{"compound": "Cs3SeO4H", "space_group": "P-43m", "method": "mBJ", "electron effective mass [m_0]": 1.06}
{"compound": "Al4FeMn", "space_group": "#123", "method": "LDA", "DOS within ~0.4 eV of E_F [states/eV per atom]": 0.584, "electron spin polarization in an energy window around E_F [%]": -38.25, "maximum spin magnetic moment on a single atom [μB]": 0.992}
{"compound": "HfYP2", "space_group": "#166", "method": "HSE06", "remark": "without LO-TO splitting", "top zone-centre optical mode [1/cm]": 357}
{"compound": "zinc selenide (ZnSe)", "space_group": "#136", "experiment": "ZnSe (F-43m): volume = 22.55 Å³/atom (diffraction)", "method": "PET-MAD-S 1.6 (machine-learned potential)", "volume per atom [Å^3/atom]": 23.9}
{"compound": "ordered Ga0.625Al0.375Sb0.5As0.5", "space_group": "#38", "method": "PET-OMat-S (machine-learned potential)", "remark": "without LO-TO splitting", "top zone-centre optical mode [1/cm]": 331}
{"compound": "Al4As3Bi", "space_group": "#215", "method": "r2SCAN", "mass density [g cm⁻³]": 4.510, "average distance from each atom to its closest neighbor [Å]": 2.512, "lattice parameter along the a axis [Å]": 5.842, "⟨d_NN⟩ (Al site, 4-fold coordination) [Å]": 2.532}
{"compound": "HfBaAs2O8", "space_group": "#12", "method": "mBJ", "electron effective mass [m_0]": 0.94}
{"compound": "Y4Te3Se4", "space_group": "C2/m", "method": "DD-RSH-CAM", "calculated energy gap [eV]": 2.26}
{"compound": "AlGaP2O8", "space_group": "Cm", "method": "r2SCAN", "lowest zone-center optical phonon frequency (negative if imaginary) [1/cm]": -233.4, "one-third of the trace of the high-frequency dielectric tensor": 2.867, "long-wavelength index of refraction (isotropic average)": 1.693}
{"compound": "1T-tantalum diselenide", "method": "HSE06+D3(BJ)", "remark": "without LO-TO splitting", "top zone-centre optical mode [1/cm]": 289}
{"compound": "InSr3O", "space_group": "#221", "method": "PBEsol", "lowest zone-center optical phonon frequency (negative if imaginary) [1/cm]": 82.01, "mean free path of electrons at room temperature [nm]": 3.033}
{"compound": "PbSr2", "space_group": "#225", "method": "LDA", "remark": "doubtful", "electron effective mass [m_0]": 0.12}